Relaxed structures from a DFT study of Ir on C's site in Si2CN4 (Aea2)

They can include metastable forms and reference structures, such as a clean host or a free molecule. Learned potentials proposed many of the starting structures, and made any amorphous part.

A periodic cell (C11IrN48Si24, charge +1), relaxed in HSE06 with forces of up to 0.17 eV/Å left:
84
Lattice="10.9346 0 0 5.4673 -6.963 -7.2743 5.4673 6.963 -7.2743" pbc="T T T"
C 16.369 0.053 -14.313
Ir 10.412 -0.121 -13.571
N 19.834 -0.965 -12.26
C 19.211 0.09 -12.001
C 13.683 0.06 -11.87
N 13.53 1.25 -11.863
N 13.832 -1.129 -11.827
N 18.766 1.164 -11.818
Si 7.693 -4.069 -9.709
Si 13.167 -4.128 -9.688
Si 10.446 -2.795 -9.704
Si 15.872 -2.788 -9.694
Si 16.943 2.823 -9.728
Si 11.43 2.865 -9.713
Si 8.701 4.19 -9.696
Si 14.184 4.175 -9.689
N 10.792 -1.153 -9.511
C 10.925 0.04 -9.518
C 16.451 0.005 -9.495
N 11.042 1.233 -9.493
N 16.654 1.183 -9.525
N 16.268 -1.175 -9.423
N 12.943 3.225 -8.961
N 15.679 3.687 -8.957
N 11.655 -3.751 -8.937
N 17.105 -3.748 -8.939
N 14.372 -3.153 -8.933
N 8.929 -3.145 -8.949
N 7.491 3.219 -8.937
N 10.217 3.835 -8.949
Si 11.469 -4.112 -7.266
Si 8.767 -2.782 -7.278
Si 14.179 -2.757 -7.273
Si 7.727 2.789 -7.281
Si 13.075 2.825 -7.298
Si 15.898 3.839 -7.291
Si 10.374 4.206 -7.277
Si 5.998 -3.956 -7.249
C 8.325 0.023 -7.079
C 13.532 0.005 -7.069
N 8.307 1.221 -7.101
N 13.389 1.191 -7.085
N 11.041 -5.72 -7
N 8.36 -1.171 -7.013
N 13.654 -1.184 -7.004
N 10.769 5.826 -7.017
N 5.605 5.406 -6.888
N 5.339 -5.495 -6.748
N 13.011 -3.806 -6.525
N 7.532 -3.742 -6.529
N 10.275 -3.111 -6.518
N 15.725 -2.959 -6.53
N 6.167 2.896 -6.516
N 11.604 3.253 -6.521
N 14.373 3.684 -6.53
N 8.857 3.853 -6.519
Si 14.289 4.173 -4.894
Si 7.675 -4.091 -4.844
Si 13.087 -4.075 -4.847
Si 4.916 -2.762 -4.824
Si 10.388 -2.712 -4.847
Si 6.047 2.751 -4.798
Si 11.483 2.919 -4.843
Si 8.726 4.208 -4.84
N 10.748 -1.078 -4.597
C 10.997 0.096 -4.596
N 11.257 1.268 -4.546
N 5.184 -1.156 -4.425
C 5.46 0.006 -4.423
N 5.731 1.168 -4.344
N 6.15 -3.733 -4.112
N 11.605 -3.692 -4.101
N 3.417 -3.219 -4.089
N 8.874 -3.093 -4.101
N 7.54 3.212 -4.088
N 12.973 3.434 -4.081
N 4.817 3.768 -4.108
N 10.239 3.833 -4.094
C 2.715 0.055 -2.29
N 2.593 1.249 -2.312
N 2.834 -1.139 -2.237
N 8.094 1.212 -2.165
N 8.444 -1.159 -2.071
C 8.263 0.026 -2.149

A periodic cell (C11IrN48Si24, charge -3), relaxed in HSE06 with forces of up to 0.18 eV/Å left:
84
Lattice="10.9346 0 0 5.4673 -6.963 -7.2743 5.4673 6.963 -7.2743" pbc="T T T"
C 16.393 0.026 -14.354
Ir 11.495 -0.169 -13.268
C 13.151 -0.051 -12.212
N 13.615 1.142 -11.895
N 13.677 -1.188 -11.832
C 19.056 0.016 -11.792
N 19.192 -1.171 -11.736
N 18.83 1.195 -11.742
Si 7.721 -4.069 -9.788
Si 11.476 2.824 -9.769
Si 13.199 -4.164 -9.714
Si 10.461 -2.827 -9.725
Si 15.916 -2.787 -9.723
Si 16.958 2.871 -9.712
Si 14.211 4.119 -9.705
Si 8.763 4.178 -9.742
N 10.811 -1.181 -9.462
C 10.929 0.011 -9.548
C 16.393 0.051 -9.479
N 11.018 1.208 -9.542
N 16.569 1.24 -9.462
N 16.225 -1.134 -9.42
N 17.15 -3.74 -8.986
N 8.96 -3.178 -8.958
N 14.416 -3.212 -8.962
N 12.984 3.136 -8.98
N 7.549 3.213 -8.979
N 10.272 3.804 -8.981
N 11.694 -3.764 -8.947
N 15.751 3.839 -8.947
Si 6.011 -4.177 -7.275
Si 11.508 -4.133 -7.278
Si 14.247 -2.858 -7.29
Si 8.765 -2.827 -7.291
Si 13.074 2.713 -7.311
Si 7.741 2.823 -7.308
Si 10.409 4.163 -7.298
N 13.153 1.032 -7.195
N 8.242 1.207 -7.155
Si 15.855 4.016 -7.215
N 11.054 -5.745 -7.055
C 13.443 -0.123 -7.14
C 8.32 0.011 -7.122
N 10.807 5.798 -7.08
N 13.679 -1.29 -7.037
N 8.411 -1.181 -7.046
N 5.395 -5.578 -6.677
N 15.793 -2.989 -6.593
N 6.221 3.03 -6.561
N 11.615 3.207 -6.551
N 13.04 -3.857 -6.533
N 7.555 -3.754 -6.547
N 10.304 -3.136 -6.537
N 14.375 3.42 -6.542
N 8.911 3.817 -6.546
N 4.802 5.358 -6.216
Si 14.484 4.365 -5.068
Si 7.715 -4.244 -4.885
Si 4.973 -2.816 -4.897
Si 10.406 -2.76 -4.856
Si 6.094 2.784 -4.854
Si 8.714 4.256 -4.856
Si 13.153 -4.149 -4.845
Si 11.551 2.927 -4.846
N 10.716 -1.103 -4.625
C 5.499 -0.02 -4.574
C 10.943 0.082 -4.63
N 5.767 1.145 -4.581
N 11.162 1.259 -4.595
N 5.226 -1.183 -4.501
N 13.07 3.286 -4.162
N 6.208 -3.724 -4.133
N 11.657 -3.679 -4.103
N 3.464 -3.204 -4.132
N 8.915 -3.184 -4.109
N 7.616 3.096 -4.118
N 4.864 3.705 -4.083
N 10.28 3.863 -4.132
N 2.908 -1.156 -2.258
C 2.762 0.041 -2.279
N 2.625 1.229 -2.274
N 8.319 -1.221 -2.172
C 8.196 -0.028 -2.169
N 8.044 1.16 -2.129

A periodic cell (C11IrN48Si24, net moment 3 μB), relaxed in HSE06 with forces of up to 0.31 eV/Å left:
84
Lattice="10.9346 0 0 5.4673 -6.963 -7.2743 5.4673 6.963 -7.2743" pbc="T T T"
C 16.407 0.009 -14.326
N 19.279 -1.204 -11.92
N 13.829 -1.132 -11.855
C 19.148 -0.013 -11.912
C 13.68 0.058 -11.885
N 19.003 1.176 -11.849
N 13.553 1.252 -11.849
Si 7.673 -4.108 -9.682
Si 13.101 -4.147 -9.718
Si 10.407 -2.788 -9.707
Si 15.838 -2.821 -9.694
Si 16.98 2.743 -9.71
Si 11.448 2.855 -9.71
Si 14.247 4.124 -9.661
Si 8.715 4.182 -9.69
N 10.775 -1.157 -9.47
C 10.953 0.029 -9.491
C 16.4 -0.042 -9.462
N 16.814 1.082 -9.467
N 11.136 1.214 -9.458
N 15.984 -1.165 -9.408
N 11.623 -3.76 -8.941
N 17.119 -3.672 -8.939
N 14.369 -3.324 -8.923
N 8.909 -3.155 -8.942
N 7.511 3.212 -8.935
N 12.94 3.276 -8.94
N 15.693 3.573 -8.94
N 10.228 3.8 -8.945
Si 11.459 -4.136 -7.264
Si 5.989 -4.032 -7.255
Si 8.752 -2.788 -7.268
Si 14.173 -2.832 -7.275
Si 7.709 2.818 -7.271
Si 13.1 2.805 -7.284
Si 15.883 3.959 -7.269
Si 10.395 4.162 -7.272
C 13.551 -0.036 -7.156
N 13.666 -1.228 -7.137
C 8.321 0.037 -7.065
N 8.241 1.231 -7.064
N 13.415 1.154 -7.14
N 11.079 -5.764 -7.037
N 5.505 -5.612 -6.965
N 8.419 -1.156 -7.013
N 5.406 5.57 -7.017
N 10.81 5.781 -7.024
N 12.984 -3.824 -6.516
N 7.516 -3.708 -6.507
N 10.256 -3.164 -6.502
N 15.708 -3.026 -6.519
N 6.168 3.003 -6.519
N 11.601 3.18 -6.515
N 14.36 3.67 -6.503
N 8.876 3.841 -6.515
Si 14.201 4.128 -4.856
Si 13.149 -4.167 -4.841
Si 7.668 -4.094 -4.842
Si 4.917 -2.775 -4.831
Si 10.421 -2.802 -4.828
Si 6.001 2.799 -4.829
Si 11.457 2.832 -4.835
Si 8.72 4.202 -4.845
N 10.837 -1.183 -4.57
C 10.961 0.01 -4.591
N 11.08 1.203 -4.557
N 5.288 -1.168 -4.471
C 5.458 0.017 -4.495
N 5.638 1.199 -4.444
N 11.621 -3.812 -4.102
N 6.148 -3.747 -4.104
N 3.406 -3.164 -4.09
N 8.879 -3.094 -4.078
N 7.51 3.214 -4.098
N 12.973 3.185 -4.088
N 4.785 3.79 -4.104
N 10.234 3.807 -4.1
N 7.858 1.089 -2.34
N 2.91 -1.146 -2.178
C 2.714 0.037 -2.174
C 8.272 -0.012 -2.176
N 2.527 1.22 -2.132
N 8.771 -1.122 -1.927
Ir 10.135 0.028 -0.511

A periodic cell (C11IrN48Si24, charge +3), relaxed in DD-RSH-CAM with forces of up to 0.12 eV/Å left:
84
Lattice="10.9346 0 0 5.4673 -6.963 -7.2743 5.4673 6.963 -7.2743" pbc="T T T"
C 16.415 -0.014 -14.359
N 13.316 1.175 -12.219
C 13.618 0.022 -12.041
N 13.881 -1.127 -11.892
C 19.108 -0.058 -11.891
N 18.987 1.126 -11.912
N 19.232 -1.246 -11.831
Si 13.135 -4.172 -9.689
Si 10.412 -2.859 -9.685
Si 15.806 -2.799 -9.691
Si 11.481 2.758 -9.695
Si 16.957 2.757 -9.71
Si 8.783 4.001 -9.694
Si 14.187 4.111 -9.692
Si 7.617 -4.138 -9.647
C 10.939 -0.057 -9.501
N 11.193 1.108 -9.534
N 10.687 -1.222 -9.435
N 16.211 -1.209 -9.378
C 16.457 -0.042 -9.437
N 16.712 1.118 -9.439
N 11.63 -3.813 -8.933
N 17.044 -3.78 -8.881
N 8.905 -3.323 -8.908
N 14.341 -3.209 -8.915
N 12.959 3.191 -8.923
N 7.482 3.255 -8.91
N 15.685 3.645 -8.944
N 10.242 3.674 -8.91
N 16.321 5.864 -7.567
Si 11.469 -4.178 -7.26
Si 14.114 -2.771 -7.269
Si 8.824 -2.735 -7.275
Si 13.12 2.816 -7.258
Si 15.833 3.964 -7.306
Si 10.43 4.134 -7.256
Si 6.049 -3.73 -7.191
N 8.52 -1.092 -7.193
Si 7.701 2.854 -7.246
N 13.713 -1.164 -7.058
C 13.62 0.024 -7.052
C 8.263 0.067 -7.124
N 10.792 5.769 -7.14
N 11.08 -5.795 -7.005
N 8.003 1.226 -7.026
N 13.527 1.21 -6.996
N 5.73 -5.537 -6.627
N 12.981 -3.805 -6.508
N 7.522 -3.527 -6.47
N 10.273 -3.189 -6.501
N 15.653 -3.049 -6.476
N 11.641 3.195 -6.471
N 6.194 3.287 -6.484
N 8.91 3.813 -6.499
N 14.363 3.788 -6.497
Si 13.145 -4.21 -4.854
Si 7.661 -4.1 -4.847
Si 10.429 -2.851 -4.824
Si 4.92 -2.764 -4.77
Si 6.01 2.839 -4.818
Si 11.438 2.77 -4.825
Si 14.183 4.114 -4.801
Si 8.738 4.17 -4.829
N 5.673 1.198 -4.666
C 5.454 0.031 -4.615
C 10.907 -0.038 -4.608
N 11.056 1.147 -4.599
N 10.767 -1.22 -4.53
N 5.221 -1.137 -4.514
N 11.649 -3.821 -4.088
N 6.167 -3.733 -4.076
N 3.429 -3.25 -4.075
N 8.923 -3.257 -4.066
N 7.506 3.228 -4.073
N 4.758 3.744 -4.073
N 10.237 3.763 -4.067
N 12.973 3.084 -4.04
N 3.082 -1.186 -2.272
C 8.249 -0.026 -2.213
N 8.049 1.148 -2.224
N 8.505 -1.195 -2.14
C 2.64 -0.133 -2.146
N 1.986 0.945 -1.912
Ir 11.435 0.41 -0.689

A periodic cell (C11IrN48Si24, charge +1), relaxed in DD-RSH-CAM with forces of up to 0.19 eV/Å left:
84
Lattice="10.9346 0 0 5.4673 -6.963 -7.2743 5.4673 6.963 -7.2743" pbc="T T T"
C 16.386 0.048 -14.335
Ir 10.368 -0.082 -13.527
N 19.782 -0.981 -12.24
C 19.201 0.091 -11.998
N 13.87 -1.126 -11.871
C 13.676 0.05 -11.901
N 13.477 1.227 -11.889
N 18.804 1.181 -11.84
Si 7.692 -4.077 -9.692
Si 13.167 -4.13 -9.675
Si 10.439 -2.79 -9.687
Si 15.873 -2.79 -9.686
Si 16.95 2.818 -9.711
Si 11.436 2.864 -9.7
Si 8.707 4.197 -9.678
Si 14.19 4.168 -9.68
N 16.225 -1.161 -9.456
N 10.743 -1.139 -9.509
C 10.924 0.04 -9.52
C 16.447 0.006 -9.514
N 11.089 1.221 -9.508
N 16.688 1.17 -9.54
N 11.664 -3.726 -8.922
N 17.119 -3.715 -8.921
N 8.934 -3.17 -8.928
N 14.386 -3.18 -8.916
N 7.488 3.24 -8.92
N 12.936 3.249 -8.94
N 15.673 3.661 -8.939
N 10.212 3.81 -8.93
Si 11.478 -4.113 -7.259
Si 8.768 -2.786 -7.264
Si 14.185 -2.755 -7.267
Si 7.724 2.797 -7.27
Si 13.08 2.827 -7.285
Si 15.886 3.852 -7.279
Si 10.38 4.202 -7.264
Si 6.006 -3.948 -7.238
N 13.703 -1.163 -7.066
C 8.309 0.019 -7.097
C 13.551 0.015 -7.1
N 8.233 1.205 -7.127
N 13.38 1.191 -7.095
N 11.128 -5.743 -7.03
N 8.399 -1.165 -7.033
N 10.718 5.838 -7.04
N 5.511 5.451 -6.897
N 5.428 -5.533 -6.82
N 12.999 -3.762 -6.501
N 7.524 -3.709 -6.5
N 10.264 -3.153 -6.497
N 15.713 -2.995 -6.507
N 6.181 2.969 -6.497
N 11.619 3.271 -6.503
N 14.376 3.672 -6.506
N 8.878 3.818 -6.501
Si 14.278 4.16 -4.873
Si 7.672 -4.097 -4.83
Si 13.1 -4.054 -4.832
Si 4.921 -2.751 -4.813
Si 10.391 -2.73 -4.836
Si 6.044 2.776 -4.791
Si 11.48 2.899 -4.835
Si 8.731 4.197 -4.831
N 10.729 -1.087 -4.626
C 10.983 0.079 -4.628
N 11.245 1.244 -4.59
N 5.201 -1.137 -4.472
C 5.463 0.02 -4.474
N 5.72 1.18 -4.409
N 6.154 -3.715 -4.093
N 11.62 -3.685 -4.08
N 3.426 -3.203 -4.069
N 8.892 -3.136 -4.08
N 7.53 3.229 -4.067
N 12.971 3.401 -4.068
N 4.807 3.767 -4.085
N 10.235 3.804 -4.077
C 2.715 0.055 -2.274
N 2.554 1.237 -2.294
N 2.874 -1.127 -2.226
C 8.262 0.023 -2.176
N 8.053 1.196 -2.175
N 8.481 -1.15 -2.124

A periodic cell (C11IrN48Si24, net moment 1 μB), relaxed in DD-RSH-CAM with forces of up to 0.10 eV/Å left:
84
Lattice="10.9346 0 0 5.4673 -6.963 -7.2743 5.4673 6.963 -7.2743" pbc="T T T"
C 16.4 0.008 -14.331
N 19.321 -1.195 -11.975
N 13.832 -1.14 -11.883
C 13.67 0.041 -11.911
C 19.154 -0.015 -11.948
N 13.519 1.227 -11.893
N 18.987 1.165 -11.887
Si 13.128 -4.23 -9.684
Si 7.684 -4.099 -9.676
Si 10.435 -2.794 -9.689
Si 15.829 -2.802 -9.697
Si 16.981 2.745 -9.695
Si 11.456 2.861 -9.687
Si 8.716 4.181 -9.677
Si 14.262 4.168 -9.634
N 10.759 -1.143 -9.48
N 15.988 -1.144 -9.457
C 10.958 0.033 -9.493
C 16.407 -0.031 -9.495
N 16.827 1.082 -9.492
N 11.159 1.209 -9.466
N 11.645 -3.751 -8.916
N 17.151 -3.591 -8.933
N 14.379 -3.304 -8.912
N 8.936 -3.185 -8.922
N 7.505 3.226 -8.915
N 12.94 3.312 -8.917
N 15.685 3.535 -8.915
N 10.218 3.788 -8.922
N 16.306 -5.537 -7.297
Si 11.466 -4.145 -7.253
Si 6.004 -3.935 -7.278
Si 8.765 -2.798 -7.257
Si 14.171 -2.828 -7.272
Si 7.704 2.805 -7.257
Si 13.086 2.799 -7.274
Si 15.859 3.892 -7.253
Si 10.388 4.164 -7.251
C 13.567 -0.031 -7.162
N 13.376 1.144 -7.178
N 13.743 -1.207 -7.115
C 8.296 0.016 -7.084
N 8.184 1.199 -7.093
N 16.257 5.535 -7.088
N 11.1 -5.776 -7.034
N 8.419 -1.168 -7.034
N 10.766 5.792 -7.032
N 12.977 -3.79 -6.495
N 7.508 -3.706 -6.49
N 10.248 -3.197 -6.481
N 15.694 -3.076 -6.483
N 6.182 3.026 -6.487
N 11.607 3.203 -6.496
N 14.361 3.614 -6.473
N 8.881 3.804 -6.495
Si 13.146 -4.163 -4.83
Si 7.674 -4.097 -4.817
Si 4.919 -2.778 -4.802
Si 10.422 -2.802 -4.817
Si 6.009 2.789 -4.8
Si 11.457 2.832 -4.825
Si 14.209 4.119 -4.842
Si 8.709 4.175 -4.827
N 10.816 -1.173 -4.607
C 10.963 0.01 -4.619
N 11.116 1.192 -4.587
N 5.279 -1.169 -4.497
C 5.441 0.01 -4.527
N 5.588 1.188 -4.512
N 11.633 -3.79 -4.077
N 6.156 -3.743 -4.082
N 3.417 -3.191 -4.067
N 8.89 -3.11 -4.053
N 7.507 3.201 -4.065
N 12.968 3.208 -4.071
N 4.784 3.778 -4.081
N 10.224 3.784 -4.085
N 7.802 1.037 -2.363
N 2.916 -1.133 -2.202
C 2.695 0.039 -2.188
N 2.466 1.211 -2.136
N 8.886 -1.099 -1.868
C 8.524 0.156 -1.88
Ir 10.051 0.035 -0.598

A periodic cell (C11IrN48Si24, charge -2, net moment 1 μB), relaxed in DD-RSH-CAM with forces of up to 0.40 eV/Å left:
84
Lattice="10.9346 0 0 5.4673 -6.963 -7.2743 5.4673 6.963 -7.2743" pbc="T T T"
C 16.401 -0.013 -14.38
Ir 11.755 -0.037 -13.519
C 13.26 -0.106 -12.269
N 13.41 1.16 -11.978
N 19.316 -1.209 -11.915
C 19.119 -0.034 -11.941
N 18.893 1.135 -11.91
N 13.94 -1.107 -11.834
Si 7.649 -4.152 -9.688
Si 13.148 -4.157 -9.714
Si 10.407 -2.834 -9.723
Si 15.86 -2.833 -9.707
Si 11.447 2.825 -9.731
Si 16.92 2.781 -9.711
Si 8.7 4.126 -9.704
Si 14.198 4.112 -9.706
C 10.931 -0.007 -9.554
N 10.726 -1.183 -9.523
C 16.409 -0.033 -9.514
N 16.637 1.134 -9.515
N 11.12 1.17 -9.521
N 16.212 -1.203 -9.448
N 8.911 -3.223 -8.952
N 11.642 -3.764 -8.949
N 17.094 -3.752 -8.935
N 14.363 -3.217 -8.94
N 7.479 3.183 -8.943
N 12.931 3.221 -8.943
N 10.202 3.738 -8.946
N 15.671 3.663 -8.941
Si 11.476 -4.16 -7.285
Si 8.749 -2.818 -7.285
Si 14.173 -2.784 -7.288
Si 7.678 2.791 -7.273
Si 13.11 2.832 -7.284
Si 15.924 4.022 -7.257
Si 10.365 4.134 -7.279
Si 5.961 -4.042 -7.221
N 11.137 -5.801 -7.075
N 8.51 -1.16 -7.11
N 13.63 -1.184 -7.145
C 8.348 0.016 -7.138
C 13.538 0.002 -7.134
N 8.214 1.197 -7.129
N 13.426 1.187 -7.079
N 10.751 5.775 -7.118
N 5.718 5.457 -6.979
N 5.418 -5.488 -6.677
N 12.98 -3.783 -6.524
N 7.492 -3.64 -6.515
N 10.248 -3.225 -6.524
N 15.699 -2.942 -6.544
N 6.133 2.911 -6.529
N 11.61 3.208 -6.516
N 14.366 3.719 -6.522
N 8.865 3.784 -6.518
Si 7.642 -4.207 -4.882
Si 13.131 -4.18 -4.861
Si 10.385 -2.848 -4.851
Si 14.204 4.114 -4.863
Si 4.904 -2.788 -4.845
Si 6.021 2.757 -4.831
Si 11.439 2.819 -4.848
Si 8.699 4.253 -4.844
C 10.928 -0.018 -4.665
N 11.117 1.16 -4.654
N 10.742 -1.196 -4.645
N 5.137 -1.153 -4.475
C 5.434 -0.004 -4.478
N 5.725 1.147 -4.414
N 11.628 -3.782 -4.102
N 6.153 -3.698 -4.096
N 3.41 -3.238 -4.095
N 8.887 -3.217 -4.099
N 7.507 3.203 -4.097
N 12.955 3.186 -4.093
N 4.767 3.711 -4.105
N 10.216 3.752 -4.094
N 2.889 -1.194 -2.231
N 8.449 -1.188 -2.196
C 2.7 -0.018 -2.236
C 8.239 -0.014 -2.222
N 2.53 1.162 -2.232
N 8.018 1.158 -2.221

A periodic cell (C11IrN48Si24, charge -3, net moment 2 μB), relaxed in DD-RSH-CAM with forces of up to 0.13 eV/Å left:
84
Lattice="10.9346 0 0 5.4673 -6.963 -7.2743 5.4673 6.963 -7.2743" pbc="T T T"
C 16.402 0.021 -14.358
Ir 11.411 -0.238 -13.377
C 13.114 0.028 -12.326
N 13.636 -1.122 -11.973
N 13.598 1.182 -11.935
C 19.066 0.003 -11.806
N 18.858 1.186 -11.82
N 19.212 -1.172 -11.714
Si 7.718 -4.036 -9.779
Si 13.202 -4.159 -9.7
Si 10.465 -2.851 -9.718
Si 15.9 -2.749 -9.716
Si 11.449 2.808 -9.748
Si 16.946 2.885 -9.679
Si 14.19 4.108 -9.663
Si 8.75 4.208 -9.717
C 10.927 -0.008 -9.585
N 10.997 1.184 -9.572
N 10.833 -1.196 -9.534
C 16.382 0.072 -9.48
N 16.649 1.236 -9.458
N 16.129 -1.089 -9.431
N 17.176 -3.631 -8.967
N 12.949 3.128 -8.953
N 10.246 3.789 -8.961
N 11.704 -3.759 -8.919
N 8.973 -3.184 -8.931
N 14.424 -3.225 -8.936
N 7.517 3.282 -8.945
N 15.706 3.783 -8.888
Si 6.103 -4.087 -7.287
Si 11.502 -4.135 -7.257
Si 14.248 -2.88 -7.267
Si 8.81 -2.769 -7.277
N 12.985 0.94 -7.257
Si 13.013 2.637 -7.297
Si 7.727 2.849 -7.29
Si 10.396 4.163 -7.284
C 13.43 -0.156 -7.154
C 8.398 0.068 -7.172
N 8.258 1.247 -7.199
Si 15.781 3.891 -7.15
N 11.091 -5.76 -7.055
N 5.899 -5.686 -7.055
N 8.561 -1.107 -7.116
N 10.796 5.802 -7.094
N 13.843 -1.262 -7.012
N 13.016 -3.82 -6.501
N 7.562 -3.584 -6.493
N 15.753 -3.158 -6.529
N 10.309 -3.149 -6.497
N 6.212 2.992 -6.527
N 11.587 3.203 -6.525
N 14.332 3.238 -6.492
N 8.9 3.831 -6.531
N 4.681 5.215 -6.16
Si 14.455 4.302 -5.063
Si 7.719 -4.199 -4.873
Si 4.964 -2.832 -4.865
Si 8.68 4.316 -4.858
Si 13.146 -4.148 -4.819
Si 10.408 -2.751 -4.82
Si 6.088 2.765 -4.82
Si 11.511 2.941 -4.822
N 5.241 -1.187 -4.609
N 10.728 -1.09 -4.62
C 5.539 -0.036 -4.596
C 10.928 0.093 -4.618
N 11.123 1.267 -4.58
N 5.843 1.11 -4.531
N 6.197 -3.729 -4.105
N 11.657 -3.672 -4.066
N 3.455 -3.201 -4.097
N 8.922 -3.172 -4.065
N 7.585 3.17 -4.083
N 13.028 3.312 -4.142
N 10.245 3.89 -4.114
N 4.819 3.622 -4.046
N 2.968 -1.107 -2.268
C 2.766 0.076 -2.292
N 2.584 1.249 -2.306
C 8.201 -0.03 -2.173
N 8.052 1.154 -2.166
N 8.327 -1.216 -2.148

A periodic cell (C11IrN48Si24, charge -4, net moment 1 μB), relaxed in DD-RSH-CAM with forces of up to 0.14 eV/Å left:
84
Lattice="10.9346 0 0 5.4673 -6.963 -7.2743 5.4673 6.963 -7.2743" pbc="T T T"
C 16.383 -0.01 -14.415
Ir 10.492 -0.01 -12.586
C 19.583 0.123 -12.034
N 19.63 -1.171 -11.95
N 18.688 1.016 -11.879
N 13.987 -1.199 -11.794
C 13.831 -0.011 -11.803
N 13.757 1.173 -11.747
C 10.834 0.053 -10.436
Si 10.425 -2.698 -9.814
N 10.791 -1.115 -9.826
Si 11.406 2.735 -9.774
Si 14.132 4.076 -9.76
Si 13.106 -4.157 -9.708
Si 7.69 -4.139 -9.661
N 11.063 1.141 -9.745
Si 16.86 2.803 -9.677
Si 8.693 4.096 -9.711
Si 15.891 -2.906 -9.647
N 16.28 -1.25 -9.45
C 16.416 -0.058 -9.46
N 16.549 1.127 -9.407
N 11.625 -3.71 -8.963
N 8.92 -3.149 -8.97
N 17.081 -3.903 -8.872
N 14.358 -3.245 -8.941
N 7.445 3.203 -8.936
N 12.901 3.173 -8.943
N 10.185 3.72 -8.934
N 15.641 3.761 -8.937
Si 11.451 -4.136 -7.312
Si 14.153 -2.864 -7.273
Si 8.805 -2.732 -7.309
Si 13.09 2.783 -7.295
Si 7.631 2.861 -7.266
Si 10.384 4.121 -7.285
N 11.039 -5.789 -7.177
Si 15.826 4.265 -7.24
Si 6.053 -4.169 -7.108
N 13.704 -1.24 -7.106
N 8.622 -1.057 -7.146
C 13.539 -0.059 -7.117
C 8.349 0.095 -7.124
N 13.381 1.118 -7.071
N 10.78 5.766 -7.09
N 8.08 1.253 -7.044
N 5.23 5.826 -6.894
N 12.954 -3.848 -6.519
N 7.55 -3.526 -6.547
N 10.265 -3.196 -6.52
N 15.662 -3.145 -6.537
N 6.123 3.145 -6.541
N 11.588 3.167 -6.497
N 14.316 3.663 -6.518
N 8.875 3.805 -6.502
N 6.176 -5.443 -6.004
Si 7.401 -4.4 -5.041
Si 5.995 2.763 -4.886
Si 14.224 4.143 -4.873
Si 13.088 -4.302 -4.833
Si 10.325 -2.899 -4.82
Si 4.863 -2.83 -4.847
Si 11.474 2.782 -4.824
Si 8.74 4.136 -4.818
C 5.418 -0.031 -4.675
N 5.848 1.08 -4.672
N 10.723 -1.222 -4.619
N 4.982 -1.138 -4.642
C 10.946 -0.055 -4.639
N 11.177 1.122 -4.62
N 11.587 -3.818 -4.078
N 6.169 -3.572 -4.067
N 3.371 -3.281 -4.093
N 8.834 -3.266 -4.124
N 7.492 3.193 -4.105
N 12.943 3.235 -4.054
N 4.72 3.547 -4.104
N 10.225 3.679 -4.051
N 8.291 -1.208 -2.272
C 8.138 -0.031 -2.256
N 2.9 -1.2 -2.247
C 2.755 -0.016 -2.248
N 2.633 1.172 -2.231
N 7.969 1.158 -2.214

A periodic cell (C11IrN48Si24, charge -5), relaxed in DD-RSH-CAM:
84
Lattice="10.9346 0 0 5.4673 -6.963 -7.2743 5.4673 6.963 -7.2743" pbc="T T T"
C 16.381 -0.007 -14.41
Ir 10.477 -0.073 -12.516
C 19.617 0.141 -11.994
N 19.581 -1.178 -11.881
N 18.682 1.02 -11.88
N 13.985 -1.211 -11.792
C 13.823 -0.024 -11.8
N 13.755 1.161 -11.742
C 10.818 0.078 -10.397
Si 10.415 -2.679 -9.806
N 10.778 -1.104 -9.771
Si 11.414 2.726 -9.755
Si 14.146 4.074 -9.763
Si 13.097 -4.158 -9.705
Si 7.689 -4.138 -9.668
Si 15.888 -2.912 -9.65
N 11.093 1.137 -9.655
Si 16.859 2.803 -9.678
Si 8.697 4.097 -9.714
N 16.282 -1.259 -9.452
C 16.428 -0.066 -9.467
N 16.567 1.116 -9.416
N 11.619 -3.712 -8.961
N 8.912 -3.156 -8.961
N 17.073 -3.916 -8.886
N 14.354 -3.244 -8.941
N 7.449 3.203 -8.942
N 12.909 3.188 -8.937
N 10.188 3.732 -8.937
N 15.64 3.744 -8.942
Si 11.449 -4.129 -7.311
Si 14.158 -2.861 -7.27
Si 8.791 -2.743 -7.301
Si 13.113 2.807 -7.29
Si 7.623 2.867 -7.269
Si 10.387 4.12 -7.288
Si 15.838 4.348 -7.26
N 11.045 -5.788 -7.177
Si 6.046 -4.209 -7.12
N 13.731 -1.226 -7.11
N 8.6 -1.063 -7.133
C 13.561 -0.044 -7.118
C 8.335 0.091 -7.123
N 13.405 1.133 -7.066
N 8.069 1.25 -7.051
N 10.765 5.771 -7.082
N 16.145 5.907 -7.035
N 7.534 -3.538 -6.55
N 12.95 -3.832 -6.52
N 10.258 -3.199 -6.519
N 15.665 -3.161 -6.542
N 6.125 3.162 -6.543
N 11.597 3.176 -6.5
N 14.33 3.688 -6.516
N 8.88 3.799 -6.504
N 6.181 -5.47 -6.024
Si 7.348 -4.457 -5.072
Si 4.871 -2.853 -4.851
Si 5.985 2.778 -4.896
Si 14.228 4.171 -4.869
Si 13.095 -4.309 -4.832
Si 10.32 -2.904 -4.817
Si 11.48 2.782 -4.831
Si 8.735 4.123 -4.821
N 5.027 -1.157 -4.656
C 10.95 -0.056 -4.652
C 5.429 -0.037 -4.693
N 5.827 1.087 -4.694
N 10.736 -1.224 -4.637
N 11.172 1.123 -4.632
N 11.592 -3.813 -4.078
N 6.164 -3.607 -4.064
N 3.372 -3.267 -4.097
N 8.838 -3.258 -4.122
N 7.49 3.18 -4.104
N 12.945 3.221 -4.06
N 4.721 3.552 -4.094
N 10.225 3.674 -4.054
N 2.908 -1.199 -2.251
N 8.288 -1.203 -2.302
C 8.14 -0.029 -2.263
C 2.752 -0.016 -2.247
N 2.632 1.171 -2.234
N 7.966 1.161 -2.21
